Calculated properties

HfTe2 (hafnium(IV) telluride) [P63mc, No. 186] by rVV10 -> volume per atom 31.9 A^3/atom
Zn (zinc metal) [C2/m, No. 12] by r2SCAN+D3(BJ) -> volume per atom 14.0 A^3/atom; vs measured: Zn (P63/mmc): volume = 15.21 Å³/atom (diffraction)
AgCoSe2 [I-42d, No. 122] by BEEF-vdW -> volume per atom 23.8 A^3/atom
CsK2I3 [P-3m1, No. 164] by r2SCAN -> volume per atom 49.0 A^3/atom
Cs2VMnF6 [Fm-3m] by PBEsol -> volume per atom 15.5 A^3/atom
VPd2Ag [P4/mmm, No. 123] by PBEsol -> volume per atom 14.6 A^3/atom
SiSn [P63mc], at 2 GPa by PBEsol -> volume per atom 26.1 A^3/atom
LaGaF6 [Fm-3m] by BEEF-vdW -> volume per atom 19.6 A^3/atom
HP1-silicon(IV) sulfide, +1.6% uniaxial strain along [010] by HSE06+D3 -> volume per atom 24.0 A^3/atom; vs measured: unstrained SiS2 (I-42d): volume = 21.34 Å³/atom (diffraction)
Pb2SnSSe2 [P-3m1, No. 164], -2% biaxial strain in the (10-10) plane by HISS -> volume per atom 26.9 A^3/atom
In2Ga2As3Sb [P3m1], -1.6% uniaxial strain along [1-100] by PBEsol -> volume per atom 26.7 A^3/atom
F (elemental fluorine) [R-3m, No. 166] by PET-MAD-S 1.6+D3(BJ) (machine-learned potential) -> volume per atom 14.7 A^3/atom